Computed values

Rb2Mg2AsBi (P4mm) by TASK → directionally averaged hole effective mass (harmonic mean) 0.595 m_0
Bi2WO6 (Aea2), -1.5% uniaxial strain along [010] by HSE06 → computed band gap E_g 3.28 eV
Pb2Cd2SSe3 (P3m1) by r²SCAN → directionally averaged hole effective mass (harmonic mean) 0.730 m_0
AuKCl2 (P63/mmc) by HISS+SOC → computed direct band gap 5.388 eV, isotropic shear modulus μ (Hill approximation) 1.90 GPa, polycrystalline Young's modulus (Hill) 5.37 GPa, C11 11.46 GPa, C12 6.89 GPa, C13 10.40 GPa
Zn3AgCu2 (P4/mmm) by HSE06 (remark: doubtful: it relaxed to a cell whose proportions differ from the given one's by over 8%) → N(E) within ~0.2 eV of E_F 0.224 states/eV per atom
iron antimonate (Cmmm) by SevenNet-l3i5 (machine-learned potential) → highest Γ-point phonon frequency of the simulation cell 699.7 1/cm
HfTiSi2C4 (P3m1) by HSE06 (remark: doubtful: the cell is unstable against strain in DFT) → C11 326.3 GPa, C12 114.2 GPa, C13 99.38 GPa, C33 383.7 GPa, C44 -35.43 GPa
Hf2GeN4 (P-3m1) by PBEsol → computed direct band gap 0.606 eV
Y2Mg (P4/mmm) by r²SCAN → average volume per atom 29.8 Å³ per atom
Al2Cu4NbTi (Pmm2) by PBEsol → average volume per atom 13.7 Å³ per atom
PdHfSi (Pnma) by PBEsol → ΔE_f -1.03 eV/atom
AlIn2NSb2 (I-4m2) by HSE06 (remark: doubtful: the cell is unstable against strain in DFT) → C44 33.44 GPa, ν (Hill average) 0.309, Vickers hardness predicted by an empirical model 4.354 GPa, polycrystalline longitudinal sound velocity 4.322 km s⁻¹, isotropic aggregate V_S 2.271 km s⁻¹, Debye temperature derived from elastic moduli 257.0 K
Au2ScCdSi2 (P-6m2) by LDA → N(E) within ~0.2 eV of E_F 0.312 states/eV per atom
IrSc2Mg (P4/mmm) by SCAN+rVV10 (remark: doubtful) → average v_F 4.085 10⁵ m/s
Rh4SiP (R-3m) by r²SCAN → ΔE_f -0.81 eV/atom
nickel disilicide (Fm-3m) by PBEsol → room-temperature resistivity 10.9 uOhm cm [lab value: resistivity = 50 μΩ cm (approximate value, silicide formed at 750 C)]
VWTa2C2 (Pm) by LDA → N(E) within ~0.2 eV of E_F 0.416 states/eV per atom
NaTl-type lithium aluminide, (110) biaxial strain, ε = +1.5% by rev-vdW-DF2 → N(E) within ~0.2 eV of E_F 0.185 states/eV per atom, average v_F 5.548 10⁵ m/s, ΔE vs. the undeformed cell 2.544 meV per atom, avg. in-plane stress (+ = tension) 1.683 GPa
Zn2Mg2SeTe3 (Cm) by r²SCAN → static dielectric constant 8.9
Mn3Ge (I4/mmm), +1% biaxial strain in the (100) plane by PBEsol+SOC (remark: not the ground state) → N(E) within ~0.2 eV of E_F 0.761 states/eV per atom, maximum local spin moment 1.787 Bohr magnetons, max. abs. orbital moment on a single atom 0.023 Bohr magnetons [lab value: unstrained Mn3Ge (D0_22, I4/mmm): ordered moment = 1.9 μB (for Mn, 298 K, composition Mn3.4Ge, site II)]
Al2KF7 (Cmmm) by PBEsol → lowest ω_opt(Γ) (< 0 if imaginary) -55.51 1/cm, ⟨ε_∞⟩ 2.151, directionally averaged long-wavelength refractive index 1.467
AgAu3 (Pmm2), pressurized to 4.5 GPa by r²SCAN → N(E) within ~0.2 eV of E_F 0.310 states/eV per atom, average v_F 10.96 10⁵ m/s
zinc metasilicate (Amm2) by revTPSS → average volume per atom 13.2 Å³ per atom [lab value: ZnSiO3 (C2/c): volume = 11.05 Å³/atom (diffraction)]
NiRu (P3m1) by LDA → N(E) within ~0.2 eV of E_F 1.512 states/eV per atom